## CaCoMnGe2 (space group I-4m2, No. 119), (001) biaxial strain, ε = +0.5%
r²SCAN results
remark: without LO-TO splitting
highest-frequency Γ mode without LO–TO splitting: 247 cm^-1

## PbBr2 (space group P42/mnm)
GGA-PBEsol results
remark: without LO-TO splitting
highest-frequency Γ mode without LO–TO splitting: 149 cm^-1

## NbMoCN (space group R3m, No. 160), at the lattice parameters of NbZrCN
GGA-PBEsol results
remark: without LO-TO splitting
highest-frequency Γ mode without LO–TO splitting: 637 cm^-1

## LaAu5 (space group F-43m, No. 216)
GGA-PBEsol results
remark: without LO-TO splitting
highest-frequency Γ mode without LO–TO splitting: 216 cm^-1

## Zr2NbCo2 (space group Immm, No. 71), +3.6% equibiaxial strain in (001), other strain components zero
GGA-PBEsol results
remark: without LO-TO splitting
highest-frequency Γ mode without LO–TO splitting: 210 cm^-1

## CaAcGaO4 (space group I4mm, No. 107), at the lattice parameters of SrAcGaO4
GGA-PBEsol results
remark: without LO-TO splitting
highest-frequency Γ mode without LO–TO splitting: 598 cm^-1

## V6CuAu (space group Pm-3, No. 200)
GGA-PBEsol results
remark: without LO-TO splitting
highest-frequency Γ mode without LO–TO splitting: 250 cm^-1

## TaAg2Al3 (space group P4mm, No. 99)
HSE results
remark: without LO-TO splitting
highest-frequency Γ mode without LO–TO splitting: 298 cm^-1

## Rb2AlH5 (space group P4/mmm), on the lattice of Cs2AlH5
r²SCAN results
remark: without LO-TO splitting
highest-frequency Γ mode without LO–TO splitting: 1459 cm^-1

## MgHfSiO5 (space group C2/c)
r²SCAN results
remark: without LO-TO splitting
highest-frequency Γ mode without LO–TO splitting: 1000 cm^-1

## PtPd2 (space group P-3m1, No. 164)
HSE12s results
remark: without LO-TO splitting
highest-frequency Γ mode without LO–TO splitting: 196 cm^-1

## Ti3Pt2Ga (space group P4/mmm, No. 123)
r²SCAN results
remark: without LO-TO splitting
highest-frequency Γ mode without LO–TO splitting: 296 cm^-1

## AuPt2Zn (space group I-4m2, No. 119), -3% equibiaxial strain in (001), other strain components zero
GGA-PBEsol results
remark: without LO-TO splitting
highest-frequency Γ mode without LO–TO splitting: 210 cm^-1

## Zn2CdHgS3Se (space group Pm), +1.2% biaxial strain in the (001) plane
PET-OMAD-S (machine-learned potential) results
remark: without LO-TO splitting
highest-frequency Γ mode without LO–TO splitting: 306 cm^-1

## In4GaAs5 (space group Imm2, No. 44), -2% strain applied along the [100] axis
PET-OMAD-S (machine-learned potential) results
remark: without LO-TO splitting
highest-frequency Γ mode without LO–TO splitting: 241 cm^-1
measured: unstrained In0.8Ga0.2As (alloy, F-43m): highest zone-centre phonon = 250 cm⁻¹ (far-infrared reflectivity)

## Ag8Al (space group I4/mmm, No. 139)
HSE results
remark: without LO-TO splitting
highest-frequency Γ mode without LO–TO splitting: 183 cm^-1

## SrHgAsI (space group R-3m, No. 166)
optB88-vdW results
remark: without LO-TO splitting
highest-frequency Γ mode without LO–TO splitting: 161 cm^-1

## Nb3Pd2 (space group I4/mmm, No. 139), (001) biaxial strain, ε = +3%
r²SCAN results
remark: without LO-TO splitting
highest-frequency Γ mode without LO–TO splitting: 230 cm^-1

## SrLaZnIn (space group F-43m, No. 216)
MACE-MPA-0 (machine-learned potential) results
remark: without LO-TO splitting
highest-frequency Γ mode without LO–TO splitting: 120 cm^-1

## NbIr3 (space group Pm-3m), +2% uniaxial strain along [111]
PET-OMAD-S (machine-learned potential) results
remark: without LO-TO splitting
highest-frequency Γ mode without LO–TO splitting: 170 cm^-1

## Ga2AsSb (space group Cm, No. 8)
PET-OMAD-S (machine-learned potential) results
remark: without LO-TO splitting
highest-frequency Γ mode without LO–TO splitting: 248 cm^-1

## Kr (space group P63/mmc, No. 194), under 3 GPa
PET-OMat-S+D3(BJ) (machine-learned potential) results
remark: without LO-TO splitting
highest-frequency Γ mode without LO–TO splitting: 87 cm^-1

## ScZrRuFe (space group F-43m, No. 216)
PET-OMat-S (machine-learned potential) results
remark: without LO-TO splitting
highest-frequency Γ mode without LO–TO splitting: 256 cm^-1

## BaZnTe2O7 (space group Ama2, No. 40), (001) biaxial strain, ε = -3%
GGA-PBEsol results
remark: without LO-TO splitting
highest-frequency Γ mode without LO–TO splitting: 790 cm^-1